Within PBE0, Zr substituting for Ti (site 2 of 3) in Na2Ti6O13 (space group P-1) (1 in 12) is found to have a calculated largest Eg near the Fermi energy of 5.389 eV and a calculated energy separation between the highest filled and lowest empty states of 5.389 eV. As measured, undoped Na2Ti6O13 (C2/m) has a band gap of 3.5 eV (powder).

Ruthenium incorporated on the cadmium sublattice (Ru_Cd) in CdCN2 (space group R-3m) (site fraction 1/8) was studied in LDA, where its calculated energy separation between the highest filled and lowest empty states equals 0.760 eV.

A (10-10)-oriented surface of KBiTe2 (space group R-3m) (d_slab = 7.8 Å) was studied in r2SCAN, where its mean NN distance equals 3.057 Å, its slab thickness between the outermost nuclei equals 8.852 Å and its minimum nearest-neighbour distance equals 2.862 Å.

Within SOGGA, 3R β-CuCNS is found to have a calculated largest Eg near the Fermi energy of 2.073 eV and a calculated energy separation between the highest filled and lowest empty states of 2.073 eV. Experimentally, it has a band gap of 3.6 eV (beta, hexagonal (rhombohedral), powder, UV-visible absorption).